DFT results

With r2SCAN+D3(BJ), we obtain for Hf3SnS7Se (P3m1) an effective mass of electrons of 0.54 m_0.

With HSEsol, we obtain for PbMnF₆ (P-1) (lattice parameters set to MnSnF₆ values) (remark: doubtful) an effective mass of electrons of 1.25 m_0.

Calculations on Sb2CrO2S3 (I4/mmm) (spins ferromagnetic) with PBEsol yield a V/N of 15.6 A^3/atom.

With PET-OMat-S (machine-learned potential), we obtain for CuCo₃CaB (P6/mmm) (biaxial ε∥ = +0.75%, (0001) plane) a V/N of 12.8 A^3/atom.

With PBEsol, we obtain for Nb2IrGe2 (P4/mbm) a V/N of 15.8 A^3/atom.

With r2SCAN+rVV10, we obtain for ordered NbPtSe₂.₅Te₁.₅ (P3m1) a lowest optical phonon frequency at Γ (imaginary shown as negative) of 15.35 cm^-1.

Calculations on Pd₂Pt₇ (P-62m) with HSE06 yield a density of states within about 0.2 eV of the Fermi energy of 1.278 states/eV per atom, a C11 of 272.7 GPa, a C12 of 303.0 GPa, a C13 of 151.8 GPa, a C33 of 456.7 GPa and a C44 of -13.85 GPa.

Calculations on NbCs₃O₂S₂ (Imm2) with PBEsol yield an effective mass of electrons of 0.61 m_0.

Calculations on Cd2SnGeP2As2 (C2) with PET-OMat-S (machine-learned potential) yield an E_form of -0.10 eV/atom.

Calculations on Hf4TiMo (Amm2) (at 4 GPa) with HSE06 yield a calculated band-gap energy of 0.00 eV.

With PBEsol, we obtain for Pt₉FeW₂ (P4/mmm) a net spin moment of 0.21 μ_B/atom.

Calculations on RbKHgTe (F-43m) with HSE06 yield a C44 of 9.55 GPa, a νH of 0.251, a longitudinal wave velocity of the polycrystalline aggregate of 2.296 km/s, an isotropic aggregate VS of 1.323 km/s and a θD from the mean sound velocity of 128.9 K.

Calculations on Ir₂Fe (P-3m1) (ferromagnetic alignment) with PBEsol+SOC yield a calculated band-gap energy of 0.00 eV.

Calculations on VZnGa2 (I-4m2) (+1.2% uniaxial strain along [001]) with PET-MAD-S 1.6 (machine-learned potential) yield an energy difference ΔE with respect to the unstrained lattice of 1.349 meV atom⁻¹ and a uniaxial normal stress (compression negative) of 2.430 GPa.

Calculations on Mo3Au2 (I4/mmm) (on the lattice of Nb3Au2) with HISS+SOC yield a calculated band-gap energy of 0.00 eV.

Calculations on HfZnO₃ (R-3) with PBEsol yield a V/N of 11.4 A^3/atom.

Calculations on GaZr₆Si (P-6m2) with SCAN yield a 589 nm reflectivity of 57.30 %, a refractive index at 589 nm of 3.410, a k (589 nm) of 3.534, a refractive index at 193 nm of 1.597 and a k (193 nm) of 2.626.

Calculations on SnV₃O₈ (P2) with revTPSS yield a net spin moment of 0.25 μ_B/atom.

Calculations on zinc antimonate (ZnSb₂O₆) (C2/m) (at a pressure of 5 GPa) with PET-OMat-S (machine-learned potential) yield a V/N of 12.2 A^3/atom. Measurements on ZnSb2O6 (P42/mnm) at ambient pressure find a volume of 11.19 Å³/atom (diffraction).

With rev-vdW-DF2, we obtain for Pt₃SeS₃Te₂ (P3m1) (P3m1 site ordering, fraction of unlike pairs = 17%) a density of states within about 0.4 eV of the Fermi energy of 0.320 states/eV per atom and an E − E(P3m1 order, 33% unlike pairs) of 0.704 meV atom⁻¹.

With r2SCAN-L, we obtain for Ni₂Pd₂TiHf₂Sb₄ (Pm) (at a pressure of 8 GPa) a density of states within about 0.4 eV of the Fermi energy of 0.376 states/eV per atom.

With PET-OMAD-S (machine-learned potential), we obtain for ScBN2 (R3m) (remark: without LO-TO splitting) a top zone-centre optical mode of 936 cm^-1.

Calculations on SiCl₃ (R-3) with r2SCAN+D3(BJ) yield a V/N of 28.3 A^3/atom.

With HSE06, we obtain for ScNaS₂ (P6₃/mmc) a calculated smallest direct gap of 3.448 eV.